Calculated properties

## trigonal Se (space group P3121), (0001) biaxial strain, ε = +2%
MACE-MPA-0+D3(BJ) (machine-learned potential) results
average volume per atom: 29 Å³ per atom
experiment: unstrained Se (P3221): volume 27.10 Å³/atom (diffraction)